Simulation summary

HSE06 run on Sr5SeS4 (C2/m), (101) surface, ending in Sr5SeS4 over Sr5SeS4, from the bulk band edges finished: electron affinity = 1.8 eV
r²SCAN run on triclinic zinc molybdate(010) surface (P-1), terminated by half a plane of O over ZnMoO (out of Zn2MoO2), half a plane of O and 3 O, from the bulk band edges finished: electron affinity = 3.8 eV
r2SCAN+U run on monoclinic Fe2 O9 S2(110) surface (C2/m), terminated by half a plane of O over O, S, half a plane of O and Fe, from the bulk band edges finished: electron affinity = 6.2 eV
r²SCAN run on chalcopyrite CuAlS2 (I-42d), (101) surface, ending in Cu over S and Cu, from the bulk band edges finished: electron affinity = 3.1 eV
r2SCAN+U run on tetragonal Ca6 Mo1 O8(110) surface (I4/mmm), terminated by O over Ca4O2, from the bulk band edges finished: electron affinity = 1.4 eV
r²SCAN run on monoclinic Ag2 Cd1 S3 Si1 Te1(111) surface (Cm), terminated by S over Si, from the bulk band edges finished: electron affinity = 4.5 eV
r²SCAN run on Ba3SrNb2O9 (P-3m1), (01-11) surface, ending in half a plane of BaO over Ba, from the bulk band edges finished: electron affinity = 0.4 eV
r²SCAN run on Ba2TiGe2O8 (P4bm), (110) surface, ending in half a plane of O over Ba, from the bulk band edges finished: electron affinity = 1.7 eV
HSE06 run on monoclinic Ca2 P2 Se6(010) surface (P2_1/c), terminated by Se over Se and CaP, from the bulk band edges finished: electron affinity = 3.3 eV
r²SCAN run on half-Heusler TiPtGe(111) surface, terminated by Ge over Pt, from the bulk band edges finished: electron affinity = 4.0 eV
r²SCAN run on tetragonal H6 K2 N3 Na1(100) surface (P4_2/m), terminated by Na over 2 H (out of NaNH2), 2 H, 3 N, 2 H and 4 K, from the bulk band edges finished: electron affinity = 1.6 eV
r²SCAN run on La5Gd3O12 (P1), (010) surface, ending in Gd over 2 O, from the bulk band edges finished: electron affinity = 0.4 eV
HSE06 run on tetragonal C12H16AgBF4N4O2(110) surface (P-4), terminated by F over HF, AgB, F (out of HF) and N, from the bulk band edges finished: electron affinity = 2.0 eV
r2SCAN+rVV10 run on orthorhombic Ba2 S3 Zn1(001) surface (Pnma), terminated by Ba over S, from the bulk band edges finished: electron affinity = 1.9 eV
r²SCAN run on triclinic Mo2 N7 Sr5(001) surface (P-1), terminated by Mo over N, from the bulk band edges finished: electron affinity = 2.1 eV
HSE06 run on type-I clathrate silicon(100) surface (Pm-3n), terminated by 6 Si over 2 Si, from the bulk band edges finished: electron affinity = 4.0 eV; vs measured: Si (Fd-3m): electron affinity = 3.83 eV ((100) face, angle-resolved UPS)
HSE06 run on orthorhombic Ca1 Fe3 O5(130) surface (Cmcm), terminated by CaO over 2 O, from the bulk band edges finished: electron affinity = 2.1 eV
HSE06 run on monoclinic Ba1 P2(10-1) surface (P2_1/c), terminated by Ba over P, from the bulk band edges finished: electron affinity = 2.9 eV
HSE06 run on monoclinic Al2 O7 Si2(110) surface (C2/c), terminated by O (out of SiO) over Si (out of SiO) and O, from the bulk band edges finished: electron affinity = 1.9 eV
HSE06 run on monoclinic Ag1 Ge1 O5 Ta1(110) surface (C2/c), terminated by O over AgGe, from the bulk band edges finished: electron affinity = 3.6 eV
HSE06 run on tetragonal Cd1 Se2 Zn1(112) surface (P-4m2), terminated by Se over CdZn, from the bulk band edges finished: electron affinity = 4.3 eV
r2SCAN+rVV10 run on tetragonal As4 Cd1 Ga2 Sn1(101) surface (I-42m), terminated by half a plane of Cd over As, from the bulk band edges finished: electron affinity = 4.6 eV
r²SCAN run on rhombohedral O12 W1 Y6(21-34) surface (R-3), terminated by 2 O over Y6WO8, from the bulk band edges finished: electron affinity = 2.2 eV
r2SCAN+U run on tetragonal F6 Fe2 Li1(110) surface (P4_2nm), terminated by 3 F over Li2Fe4F6, from the bulk band edges finished: electron affinity = 5.1 eV
r2SCAN+rVV10 run on cubic Cd1 Dy2 S4(100) surface (Fd-3m), terminated by half a plane of Cd over Dy2S4, from the bulk band edges (remark: 4f levels left out) finished: electron affinity = 4.6 eV
r²SCAN run on orthorhombic P1 Rh1 S1(100) surface (Pca2_1), terminated by PS over Rh, from the bulk band edges finished: electron affinity = 4.3 eV
r2SCAN+rVV10 run on monoclinic Bi1 S6 Sb3(100) surface (P2_1/m), terminated by Sb over 2 S, Sb and S, from the bulk band edges finished: electron affinity = 4.2 eV
r2SCAN+rVV10 run on monoclinic As2 S2 Se1(101) surface (P2_1/c), terminated by half a plane of As2S2 over AsSeS, from the bulk band edges finished: electron affinity = 4.4 eV
r2SCAN+rVV10 run on zinc-blende CdTe (F-43m), (110) surface, ending in CdTe over CdTe, from the bulk band edges finished: electron affinity = 4.3 eV; vs measured: CdTe (F-43m): electron affinity = 4.4 eV (approximate value)
HSE06 run on MgP4 (P21/c), (001) surface, ending in Mg over P, from the bulk band edges finished: electron affinity = 3.1 eV
HSE06 run on Sr4Zn3F14 (P-62m), (10-10) surface, ending in F over SrF, from the bulk band edges finished: electron affinity = 2.0 eV
r2SCAN+rVV10 run on rhombohedral Ag1 S1 Te1 Y1(0001) surface (R-3m), terminated by Ag over Te, from the bulk band edges finished: electron affinity = 3.1 eV